First-principles data

rhombohedral Cs4BeSb2 (cesium beryllium antimonide) in No. 166
functional: BEEF-vdW
remark: without LO-TO splitting
top optical phonon: 669 cm-1

WSi in P4/nmm
functional: GGA-PBEsol
remark: without LO-TO splitting
top optical phonon: 385 cm-1

rhombohedral Cd1 In1 P1 Se1 in No. 160
functional: GGA-PBEsol
remark: without LO-TO splitting
top optical phonon: 301 cm-1

rhombohedral PdPbF6 (palladium lead fluoride) in No. 166
functional: r²SCAN
remark: without LO-TO splitting
top optical phonon: 581 cm-1

rhombohedral In3GaAlN5 (indium gallium aluminum nitride) in No. 160, +3% biaxial strain parallel to (10-10)
functional: PET-OMat-S (machine-learned potential)
remark: without LO-TO splitting
top optical phonon: 690 cm-1

TiMo5Sb2 in P-4m2
functional: HSE06
remark: without LO-TO splitting
top optical phonon: 286 cm-1

Ti2PtNiGe2 in R3m, -2% uniaxial strain along [0001]
functional: GGA-PBEsol
remark: without LO-TO splitting
top optical phonon: 302 cm-1

tetragonal intermetallic RbMgBi in No. 129, -1.5% biaxial strain parallel to (110)
functional: LDA
remark: without LO-TO splitting
top optical phonon: 251 cm-1

orthorhombic Ag1 Ba1 S1 Se2 Y1 in No. 63
functional: GGA-PBEsol
remark: without LO-TO splitting
top optical phonon: 258 cm-1

cubic Cs3 I1 O1 in No. 221
functional: r²SCAN
remark: without LO-TO splitting
top optical phonon: 69 cm-1

Al2Ge4O11 in P-1
functional: HSE06+D3(BJ)
remark: without LO-TO splitting
top optical phonon: 1069 cm-1

trigonal magnesium telluromolybdate in No. 149
functional: GGA-PBEsol
remark: without LO-TO splitting
top optical phonon: 706 cm-1

rhombohedral CoNbO3 (cobalt niobium oxide) in No. 148
functional: MACE-MPA-0 (machine-learned potential)
remark: without LO-TO splitting
top optical phonon: 540 cm-1

WOF3 in Cmcm, +2.4% biaxial strain in the (100) plane
functional: rVV10
remark: without LO-TO splitting
top optical phonon: 733 cm-1

orthorhombic intermetallic W2Nb in No. 63, +1.2% biaxial strain parallel to (100)
functional: PET-OMAD-S (machine-learned potential)
remark: without LO-TO splitting
top optical phonon: 240 cm-1

rhombohedral F6 Ge4 S1 in No. 146, at 6 gigapascals
functional: rVV10
remark: doubtful: it relaxed to a cell whose proportions differ from the given one's by over 8%; without LO-TO splitting
top optical phonon: 421 cm-1

tetragonal CaMg2H6 (calcium magnesium hydride) in No. 123, +0.8% biaxial strain parallel to (110)
functional: GGA-PBEsol
remark: without LO-TO splitting
top optical phonon: 1683 cm-1

monoclinic NaTlFe2Se4 (sodium thallium iron selenide) in No. 5
functional: GGA-PBEsol
remark: without LO-TO splitting
top optical phonon: 325 cm-1

L12 Fe3Ga
functional: r²SCAN
remark: without LO-TO splitting
top optical phonon: 309 cm-1

trigonal Ca1 I1 N1 Sr1 in No. 164
functional: SG4
remark: without LO-TO splitting
top optical phonon: 432 cm-1

Sn3Ge8Si in P3m1, +2.25% shear strain between [11-20] and [0001]
functional: r²SCAN
remark: without LO-TO splitting
top optical phonon: 371 cm-1

WNi3 in I4/mmm
functional: PET-OMat-S (machine-learned potential)
remark: without LO-TO splitting
top optical phonon: 256 cm-1

hexagonal intermetallic MoRu3 in No. 194, using the MoCo3 cell parameters
functional: MACE-MPA-0 (machine-learned potential)
remark: without LO-TO splitting
top optical phonon: 367 cm-1

Ra2MgSeO6 in Fm-3m
functional: GGA-PBEsol
remark: without LO-TO splitting
top optical phonon: 617 cm-1

trigonal magnesium orthosilicate in No. 164, +1% biaxial strain parallel to (0001)
functional: GGA-PBEsol
remark: without LO-TO splitting
top optical phonon: 953 cm-1
experimental value: unstrained Mg2SiO4 (spinel, Fd-3m): highest zone-centre phonon 837 cm⁻¹ (powder, micro-Raman)

trigonal As1 Ga2 N1 in No. 156, +1.5% biaxial strain parallel to (11-20)
functional: r²SCAN
remark: without LO-TO splitting
top optical phonon: 609 cm-1

geikielite (magnesium titanate)
functional: GGA-PBEsol
remark: without LO-TO splitting
top optical phonon: 702 cm-1
experimental value: highest zone-centre phonon 714 cm⁻¹ (powder, 293 K, Raman spectroscopy)

rhombohedral tellurium trioxide in No. 167, uniaxially strained by +1.5% along [0001]
functional: GGA-PBEsol
remark: without LO-TO splitting
top optical phonon: 789 cm-1

orthorhombic intermetallic MgAgPdAu in No. 47
functional: HSE06
remark: without LO-TO splitting
top optical phonon: 236 cm-1

V4W in R-3m
functional: PET-MAD-S 1.6 (machine-learned potential)
remark: without LO-TO splitting
top optical phonon: 248 cm-1

tetragonal Cs2 I6 Po1 in No. 87, +4.5% biaxial strain parallel to (001)
functional: r²SCAN
remark: without LO-TO splitting
top optical phonon: 137 cm-1

Rb2MgCdAs2 in P-4m2
functional: r²SCAN
remark: without LO-TO splitting
top optical phonon: 255 cm-1